Computed values

At the PBE level, PdAuSn4Sb4 (C222) shows a DOS near EF (about ±0.2 eV) of 0.475 states/eV per atom.
At the r2SCAN+D3(BJ) level, Mo3 S6 Se2 W1 (Cm) (at 4 gigapascals) shows a volume of 17.4 Å3/atom.
According to vdW-DF-cx, bixbyite yttrium(III) oxide has a heat of formation of -3.92 eV per atom. As measured, Y2O3 (Ia-3) has a formation enthalpy of -1905.3 kJ/mol (298 K).
According to GW (G0W0@PBE), Hf1 O8 Si1 Ti1 Zr1 (I-4m2) (biaxially strained by +2% in the (110) plane, cell otherwise fixed) has a calculated minimum direct band gap of 5.599 eV.
At the r2SCAN level, Al4 As1 P2 Sb1 (Pmm2) shows a harmonic average of the effective mass of holes over crystal directions of 0.367 mₑ.
At the r2SCAN level, Ca1 O4 Zn3 (I-42m) (under uniaxial strain of +0.5% in the [100] direction) shows a calculated minimum direct band gap of 1.904 eV.
At the HSE06@PBE level, anti-K2NiF4-type Ca4As2O shows a calculated minimum direct band gap of 2.366 eV.
According to rev-vdW-DF2, germanium(II) sulfide (P63mc) has a heat of formation of -0.19 eV per atom. In the lab, GeS (orthorhombic, Pnma) shows a formation enthalpy of -69 kJ/mol.
At the PBEsol level, NiAs-type NiTe (P63/mmc) (-1% uniaxial strain along [0001]) (remark: without LO-TO splitting) shows a highest optical phonon frequency at Γ of 226 cm⁻¹.
At the PBE level, TbCoB4 (Pbam) shows a volume of 9.5 Å3/atom.
At the LAK level, Ir1 Ru1 (R-3m) (applied [0001]–[1-100] shear of +1.2%) shows a DOS near EF (about ±0.2 eV) of 0.918 states/eV per atom, a ⟨vF⟩ of 6.909 10⁵ m/s, a strain-induced change in total energy of 1.296 meV atom⁻¹ and a shear stress τ of 2.400 GPa.
According to PBEsol, Al2 B2 N5 Sc1 (R3m) has a harmonic average of the effective mass of holes over crystal directions of 0.795 mₑ.
At the SevenNet-l3i5 (machine-learned potential) level, Al6 Co1 Cu4 Ni1 (P2/m) shows a frequency of the lowest Γ-point optical mode (negative values denote imaginary frequencies) of -47.74 cm⁻¹.
According to HSE06@PBE, HfZrS4 (P2/m) has a calculated band gap of 1.61 eV.
According to PBEsol, Sr2TiMnO6 (P4/mmm) (at 12 GPa) (remark: not the ground state) has a volumetric change of -5.533 %.
According to PBEsol, Al3 Ga2 N6 Y1 (P3m1) (-1.2% (0001) biaxial strain) has a calculated band gap of 0.43 eV.
At the r2SCAN level, Ca1 O6 Sn2 Sr1 (P4/mmm) shows an average electron effective mass of 0.24 mₑ.
At the r2SCAN level, Co1 Ge3 Si3 W2 (I4mm) shows a calculated band gap of 0.00 eV.
According to PBEsol, rhombohedral lanthanum aluminum oxide (at 3 gigapascals) has an a-axis length of 5.326 Å, a cell parameter along the c axis of 12.98 Å, a density of 6.681 g/cm^3, an average nearest-neighbor distance of 2.007 Å, a shortest bond length from Al to its first coordination sphere of 1.889 Å and a longest Al–neighbour distance in the first coordination sphere of 1.889 Å. Experimentally, LaAlO3 (perovskite, R-3c) at ambient pressure has a density of 6.532 g/cm³ (from unit-cell volume). Experimentally, LaAlO3 (pseudocubic perovskite, R-3c) at ambient pressure has a = 3.792 Å (single crystal, pseudocubic cell).
According to MS2, CsCdCl3 (Pm-3m) (on the lattice of CsCdBr3) has a calculated band gap of 1.87 eV. As measured, unstrained CsCdCl3 (P63/mmc) has an optical gap of 4.75 eV (optical absorption).
According to rev-vdW-DF2, ordered GeS0.5Se0.5 (Pmn21) has a calculated minimum direct band gap of 1.079 eV. In experiments on GeS0.5Se0.5 (alloy, Pnma), the smallest direct gap is 1.38 eV (polarised absorption and photoreflectance).
According to rev-vdW-DF2, BN (Fmm2) (+2% uniaxial strain along [010], other dimensions held) (remark: without LO-TO splitting) has a highest optical phonon frequency at Γ of 1342 cm⁻¹. Experiment gives unstrained BN (hexagonal layered (h-BN), P63/mmc) a highest zone-centre phonon of 1365 cm⁻¹ (powder, Raman spectroscopy).
According to r2SCAN+rVV10, C5 Ti4 W1 (R-3m) has a volume of 10.1 Å3/atom.
According to PET-MAD-S 1.6 (machine-learned potential), Au1 Hg1 Sn8 (C222) (remark: without LO-TO splitting) has a highest optical phonon frequency at Γ of 130 cm⁻¹.